Simulation summary

Within r2SCAN meta-GGA, Bi₂Ta₆P in P-62m is found to have a density of electronic states g(E) within roughly 0.2 eV on either side of the Fermi level of 0.532 states/eV per atom.
Within r2SCAN meta-GGA, Sc4Te3Se in Cmmm (+1.2% uniaxial strain along [100]) is found to have a density of electronic states g(E) within roughly 0.2 eV on either side of the Fermi level of 0.629 states/eV per atom, a strain-induced change in total energy of 0.703 meV per atom and a stress along the uniaxial loading direction (positive for tension) of 0.796 GPa.
CuPdPtRu in F-43m (at the lattice parameters of FePtPdCu) was studied in r2SCAN+rVV10, where its density of electronic states g(E) within roughly 0.2 eV on either side of the Fermi level equals 0.751 states/eV per atom, its average band velocity magnitude at EF equals 2.738 10⁵ m/s, its near-EF spin polarization equals -27.53 % and its largest local magnetic moment (spin contribution) equals 1.994 μ_B.
Within HSE06 hybrid DFT, Si₂CGe in Pmc2₁ ((100)-plane biaxial strain: -1.5%, cell clamped out of plane) is found to have a density of electronic states g(E) within roughly 0.2 eV on either side of the Fermi level of 0.023 states/eV per atom.
Within r2SCAN meta-GGA, Ti₂Te₃ in R-3 ((10-10)-plane biaxial strain: +3%, cell clamped out of plane) is found to have a density of electronic states g(E) within roughly 0.2 eV on either side of the Fermi level of 0.776 states/eV per atom, a strain-induced change in total energy of 17.36 meV per atom and a mean in-plane stress σ∥ (positive = tensile) of 3.350 GPa.
Within r2SCAN+D3(BJ), Cu₂Y₂Li in P4/mbm (remark: doubtful) is found to have a density of electronic states g(E) within roughly 0.2 eV on either side of the Fermi level of 0.793 states/eV per atom.
Within DFT (PBEsol), Cu₃Co₂Zr₃ in P-62m (-0.75% uniaxial strain parallel to [0001]) is found to have a density of electronic states g(E) within roughly 0.2 eV on either side of the Fermi level of 0.930 states/eV per atom, a strain-induced change in total energy of 0.088 meV per atom and a stress along the uniaxial loading direction (positive for tension) of -0.444 GPa.
Within DFT-LDA, InAu2Sb in P4/mmm is found to have a density of electronic states g(E) within roughly 0.2 eV on either side of the Fermi level of 0.379 states/eV per atom and an average band velocity magnitude at EF of 10.97 10⁵ m/s.
Within r2SCAN meta-GGA, Al₃Rh₅ in Cmmm ((010)-plane biaxial strain: +2%, cell clamped out of plane) is found to have a density of electronic states g(E) within roughly 0.2 eV on either side of the Fermi level of 0.570 states/eV per atom, a strain-induced change in total energy of 16.23 meV per atom and a mean in-plane stress σ∥ (positive = tensile) of 9.060 GPa.
Within rev-vdW-DF2, AsGaSe₂Te in R3m (8 GPa) is found to have a density of electronic states g(E) within roughly 0.2 eV on either side of the Fermi level of 0.259 states/eV per atom.
Within DFT (PBEsol), Co₂FeGe in P4/mmm (-1.6% (001) biaxial strain) is found to have a density of electronic states g(E) within roughly 0.2 eV on either side of the Fermi level of 0.867 states/eV per atom, an average band velocity magnitude at EF of 2.454 10⁵ m/s, a near-EF spin polarization of -61.15 %, a largest local magnetic moment (spin contribution) of 2.649 μ_B, an E_MCA (positive: easy axis, negative: easy plane) of -0.057 meV per atom and a uniaxial magnetocrystalline anisotropy constant Ku (positive for easy axis) of -0.813 MJ/m³.
Within r2SCAN meta-GGA, FeHf₅ in C2/m (uniaxial strain ∥ [001]: +1.5%, transverse dimensions constant) is found to have a density of electronic states g(E) within roughly 0.2 eV on either side of the Fermi level of 0.967 states/eV per atom.
Within HSE06 hybrid DFT, L21 SnCo₂Mn (+0.5% (111) biaxial strain) is found to have a density of electronic states g(E) within roughly 0.2 eV on either side of the Fermi level of 0.580 states/eV per atom, a near-EF spin polarization of -51.88 % and a largest local magnetic moment (spin contribution) of 3.815 μ_B. Measurements on unstrained SnCo2Mn (L2_1, Fm-3m) find an ordered moment of 3.6 μB (for Mn).
Within DFT (PBEsol), CuIn3 in P63/mmc is found to have a density of electronic states g(E) within roughly 0.2 eV on either side of the Fermi level of 0.380 states/eV per atom and a total-energy difference E − E_P3m1 of 61.33 meV per atom.
Ag₃Ta₅ in C2/m (+0.8% (010) biaxial strain) was studied in TPSS, where its density of electronic states g(E) within roughly 0.2 eV on either side of the Fermi level equals 0.857 states/eV per atom.
TaCoPt2Al4 in P4/mmm (on the lattice of TaCoNi2Al4) was studied in DFT (PBEsol), where its density of electronic states g(E) within roughly 0.2 eV on either side of the Fermi level equals 0.466 states/eV per atom, its near-EF spin polarization equals -8.53 % and its largest local magnetic moment (spin contribution) equals 0.297 μ_B.
Within OFR2, Ni₅Mo in P-62m (15 GPa) is found to have a density of electronic states g(E) within roughly 0.2 eV on either side of the Fermi level of 1.077 states/eV per atom.
Within r2SCAN+rVV10, MoSTe in R-3m (at the lattice parameters of TiSTe) is found to have a density of electronic states g(E) within roughly 0.2 eV on either side of the Fermi level of 0.382 states/eV per atom.
Au₃AgGe in C2/c (at the lattice parameters of AgAu₃Sn) was studied in r2SCAN meta-GGA, where its density of electronic states g(E) within roughly 0.2 eV on either side of the Fermi level equals 0.273 states/eV per atom.
In₂Co₂Pd₃ in C2/m was studied in PBEsol+SOC (remark: doubtful: the average over energy may be far from the value at the Fermi level itself, and can even change the other way), where its density of electronic states g(E) within roughly 0.2 eV on either side of the Fermi level equals 0.880 states/eV per atom.
Co₅Cu in Cmmm was studied in HSE06 hybrid DFT (remark: doubtful: the cell isn't fully relaxed), where its density of electronic states g(E) within roughly 0.2 eV on either side of the Fermi level equals 0.311 states/eV per atom, its near-EF spin polarization equals -34.71 % and its largest local magnetic moment (spin contribution) equals 2.144 μ_B.
Within DFT-LDA, BiIn₂Ni₅ in I4/mmm is found to have a density of electronic states g(E) within roughly 0.2 eV on either side of the Fermi level of 0.696 states/eV per atom.
Within DFT (PBEsol), Fe₆BP₂ in P-62m (ferromagnetic) is found to have a density of electronic states g(E) within roughly 0.2 eV on either side of the Fermi level of 0.724 states/eV per atom, a near-EF spin polarization of -68.83 % and a largest local magnetic moment (spin contribution) of 2.119 μ_B.
L12 Fe₃Ge (↑↑↓ spin order) was studied in optB86b-vdW+SOC, where its density of electronic states g(E) within roughly 0.2 eV on either side of the Fermi level equals 1.674 states/eV per atom, its largest local magnetic moment (spin contribution) equals 1.717 μ_B, its max. abs. orbital moment on a single atom equals 0.067 μ_B and its relative energy ΔE (FM start = 0) equals 189.7 meV per Fe atom. As measured, Fe3Ge (Pm-3m) has an ordered moment of 2.2 μB (for Fe, by magnetisation measurements).
Hg₄PbS₅ in I4/mmm (at the lattice parameters of PbCd₄S₅) was studied in vdW-DF, where its density of electronic states g(E) within roughly 0.2 eV on either side of the Fermi level equals 0.291 states/eV per atom.
Within DFT (PBEsol), Al₃Nb₄ in I4/mmm ((001)-plane biaxial strain: +3%, cell clamped out of plane) is found to have a density of electronic states g(E) within roughly 0.2 eV on either side of the Fermi level of 0.951 states/eV per atom, a strain-induced change in total energy of 28.68 meV per atom and a mean in-plane stress σ∥ (positive = tensile) of 8.918 GPa.
Within MS0, Al₂Co₃ in R-3m is found to have a density of electronic states g(E) within roughly 0.2 eV on either side of the Fermi level of 0.208 states/eV per atom, a near-EF spin polarization of 71.14 % and a largest local magnetic moment (spin contribution) of 1.089 μ_B.
Within DFT (PBEsol), Sr2Rh4NiP3 in P-4m2 is found to have a density of electronic states g(E) within roughly 0.2 eV on either side of the Fermi level of 0.748 states/eV per atom, a near-EF spin polarization of 0.07 % and a largest local magnetic moment (spin contribution) of 0.148 μ_B.
OsNa₃S₄ in I4/mmm was studied in TASK, where its density of electronic states g(E) within roughly 0.2 eV on either side of the Fermi level equals 0.620 states/eV per atom.
CrCo3 in Pmmn was studied in DFT (PBEsol) (remark: doubtful), where its density of electronic states g(E) within roughly 0.2 eV on either side of the Fermi level equals 0.948 states/eV per atom, its near-EF spin polarization equals -8.26 %, its GH equals 150.7 GPa, its modulus of elasticity (Hill average) equals 379.8 GPa, its largest local magnetic moment (spin contribution) equals 0.764 μ_B and its VRH Poisson's ratio equals 0.260.
Within vdW-DF-cx, PbCuLa in P6₃mc (-0.75% (10-10) biaxial strain) is found to have a density of electronic states g(E) within roughly 0.2 eV on either side of the Fermi level of 0.211 states/eV per atom.
Zr4AlN5 in R-3m (on the lattice of Zr4CrN5) was studied in SOGGA, where its density of electronic states g(E) within roughly 0.2 eV on either side of the Fermi level equals 0.232 states/eV per atom.